{"formula": "Li₂GeSTe₂", "sg": "P3m1", "xc": "HSE06", "D(E) averaged from about 0.2 eV below to about 0.2 eV above EF [states/eV per atom]": 0.363}
{"formula": "In₄NP₂Sb", "sg": "P3m1", "xc": "r²SCAN+SOC", "D(E) averaged from about 0.2 eV below to about 0.2 eV above EF [states/eV per atom]": 0.084}
{"formula": "HfTiNiSi₃", "sg": "Amm2", "xc": "r2SCAN", "D(E) averaged from about 0.2 eV below to about 0.2 eV above EF [states/eV per atom]": 0.667}
{"formula": "CaLaAuCu", "sg": "P3m1", "case": "in the unit cell of CaLaIrCu", "xc": "vdW-DF-C09", "D(E) averaged from about 0.2 eV below to about 0.2 eV above EF [states/eV per atom]": 0.915, "mean Fermi velocity ⟨vF⟩ [10⁵ m/s]": 2.598}
{"formula": "MgAuAs", "sg": "P6₃mc", "xc": "r²SCAN-L", "D(E) averaged from about 0.2 eV below to about 0.2 eV above EF [states/eV per atom]": 0.133}
{"formula": "Sc₃Ir₂Cu", "sg": "Cmmm", "xc": "r²SCAN+rVV10", "D(E) averaged from about 0.2 eV below to about 0.2 eV above EF [states/eV per atom]": 0.486}
{"formula": "CaFeO3", "sg": "Pm-3m", "case": "on the lattice of BaFeO3", "xc": "r²SCAN+SOC", "D(E) averaged from about 0.2 eV below to about 0.2 eV above EF [states/eV per atom]": 0.160, "maximum site-projected spin moment [μ_B]": 3.506, "highest atom-resolved orbital moment mL in absolute value [μ_B]": 0.011, "measured": "CaFeO3 (Pnma): ordered moment = 3.5 μB (for Fe, the larger of two Fe moments, in a spiral model, at 15 K, by neutron diffraction, on a powder)"}
{"formula": "IrAgCu3", "sg": "Cm", "case": "+3.6% biaxial strain in the (001) plane", "xc": "r²SCAN+rVV10", "D(E) averaged from about 0.2 eV below to about 0.2 eV above EF [states/eV per atom]": 0.576}